DFT results

vdW-DF3-opt2 predicts that rhombohedral sodium silver indium chloride (NaAg₂InCl₆) in R3 has a formation energy of -1.13 eV atom⁻¹. LDA gives rhombohedral dimolybdenum nitride in R3̄m a V/N of 11.5 Å³/atom. As measured, Mo2N (I41/amd) has a volume of 11.76 Å³/atom (diffraction).